First-principles data

r2SCAN predicts that a neutral Cu-on-Ga antisite (4-fold site) in Ca3Cu8Ga3 [P-1] (28-atom cell, from the pure elements) has a defect formation energy of 0.72 eV. r2SCAN+rVV10 gives palladium replacing vanadium in t-lanthanum vanadate (1 in 6) a substitution energy of 11.40 eV. HISS gives a sheet of MoReS3Te [Pm] (5 layers) (remark: doubtful) a work function of 3.92 eV. HSE06 gives a neutral iron self-interstitial in Fe1 Na2 Se2 [Ibam] (30-atom cell) (remark: not the ground state; doubtful: the cells may differ in a second way, such as a distortion that only some of them made, so their differences needn't come from the stated change) a calculated widest gap near the Fermi level of 1.577 eV and a calculated gap between filled and empty levels of 1.577 eV. HSEsol predicts that Al7 Ir4 Pb1 Ta4 [C2/m] (far pair) has a density of states within about 0.4 eV of the Fermi level of 0.260 states/eV per atom. LDA gives nitrogen replacing oxygen (site 1 of 3) in Mg5 O6 Zn1 [R32] (1 in 24) a net spin moment of the cell of 0.999 μB and a largest spin moment on one atom of 0.455 μB. r2SCAN+SOC predicts that a neutral zirconium-on-bismuth antisite in As1 Bi1 Sc2 Zr2 [I4mm] (30-atom cell) has a density of states within about 0.4 eV of the Fermi level of 0.844 states/eV per atom. HSE06 gives a neutral missing cadmium atom (site 1 of 3) in Cd1 Hg1 Te2 [Pm] (24-atom cell, from the pure elements) (remark: doubtful: it includes the strain energy of another functional's geometry) a defect formation energy of 3.23 eV. AM05 gives the (101) surface of WNi3Zn2 [P4/mmm] (12.9 Å film) a calculated band gap of 0.00 eV. PBEsol gives MnCu4S5 [I-4] (remark: without LO-TO splitting) a top optical phonon of 425 cm⁻¹. LDA predicts that a neutral vanadium-on-silver antisite in Ag1 O6 V2 [P-1] (36-atom cell) has a net spin moment of the cell of 0.000 μB and a largest spin moment on one atom of 0.000 μB. In experiments on BaSi2 (P6/mmm), a = 4.39, c = 4.83 Å (diffraction). r2SCAN predicts that BaSi2 [P6/mmm] has a lattice constant a of 4.133 Å and a lattice constant c of 5.107 Å.